DFT results

L12 TiCo3 [Pm-3m] / LDA (remark: doubtful) / volume 10.7 Å³ per atom; vs experimental value: volume 11.38 Å³/atom (diffraction)
ordered Sn0.2Ge0.6Si0.2 [R3m] / GGA-PBE / volume 25.7 Å³ per atom
Fe1 S1 Se1 [Pmn21] / PBE+rVV10L / volume 14.9 Å³ per atom
Li5 Sb1 [R32] / GGA-PBE / volume 18.4 Å³ per atom
Hf1 O6 Sn1 Sr2 [Fm-3m] / r²SCAN+SOC / volume 13.7 Å³ per atom
Cd1 Cu2 O5 Zn2 [R3m] / MACE-MPA-0 (machine-learned potential) / volume 13.0 Å³ per atom
Co3 Ir1 Si4 [R3], -1% uniaxial strain along [0001] / GFN1-xTB (tight binding) / volume 12.3 Å³ per atom
Ag1 In1 O1 [Cmme] / GGA-PBEsol / volume 17.9 Å³ per atom
Pb5C3 [Pmm2] / PET-MAD-S 1.6 (machine-learned potential) / volume 23.3 Å³ per atom
Ge1 O8 Si1 Sn2 [Imm2], -1.2% biaxial strain in the (001) plane / SevenNet-l3i5+D3(BJ) (machine-learned potential) / volume 10.4 Å³ per atom
Co1 Ni3 Si8 [Cmmm], -1% uniaxial strain along [001] / CHGNet 0.3.0 (machine-learned potential) / volume 13.1 Å³ per atom
Mn1 P1 S3 [C2/m] / rev-vdW-DF2 / volume 19.9 Å³ per atom
Cs2 F1 H1 [R-3m], +1.2% uniaxial strain along [0001] / LDA / volume 27.2 Å³ per atom
Dy10Gd3Rh4Cu7 [R3m] / PBE+U / volume 22.9 Å³ per atom
N5 Sc3 Y2 [Immm] / r²SCAN / volume 12.8 Å³ per atom
C4 Hf4 O1 Zr1 [R3m], +0.8% uniaxial strain along [1-100] / MACE-MPA-0 (machine-learned potential) / volume 12.6 Å³ per atom
AlGa3O6 [R3], -1% biaxial strain in the (0001) plane / PBE+D3 / volume 9.5 Å³ per atom
rock-salt ScSb [Fm-3m] / r²SCAN / volume 25.5 Å³ per atom; vs experimental value: volume 25.05 Å³/atom (diffraction)
H1 Li1 O1 [P4/nmm], +2% biaxial strain in the (001) plane / LDA / volume 8.1 Å³ per atom; vs experimental value: unstrained H1 Li1 O1 (P4/nmm): volume 9.08 Å³/atom (diffraction)
Ba1 Bi1 Cd1 F1 [P4/nmm], -1% uniaxial strain along [001] / PET-MAD-S 1.6 (machine-learned potential) / volume 26.9 Å³ per atom
ordered Ga0.5Al0.5P [P3m1], at 1 GPa / GFN1-xTB (tight binding) / volume 21.6 Å³ per atom
Ca1 Mn1 O3 [P63/mmc] / CHGNet 0.3.0 (machine-learned potential) (remark: not the ground state) / volume 11.6 Å³ per atom
ordered Sn0.25Si0.75 [P-4m2] / revTPSS / volume 23.4 Å³ per atom
ordered Si0.5Ge0.25Sn0.25 [P3m1] / r²SCAN / volume 24.3 Å³ per atom
As1 In3 Sb2 [Imm2], -1.5% uniaxial strain along [100] / GGA-PBEsol / volume 32.2 Å³ per atom
Co7Cu [C2/m], -1% uniaxial strain along [001] / GGA-PBEsol / volume 10.6 Å³ per atom
B2 ScCu [Pm-3m] / r²SCAN / volume 16.9 Å³ per atom; vs experimental value: volume 17.26 Å³/atom (diffraction)
Al2 Ga3 In1 P6 [P3m1] / revPBE+D3(BJ) / volume 20.7 Å³ per atom
zinc-blende GaBi / GGA-PBE / volume 33.9 Å³ per atom
SnGeSeTe [R3m] / GGA-PBEsol / volume 26.3 Å³ per atom
Nb1 Si4 Ti1 [F222], +1.6% uniaxial strain along [100] / GGA-PBEsol / volume 14.2 Å³ per atom
SrCu2O3 [Cmmm], at 3 GPa / GGA-PBEsol / volume 12.6 Å³ per atom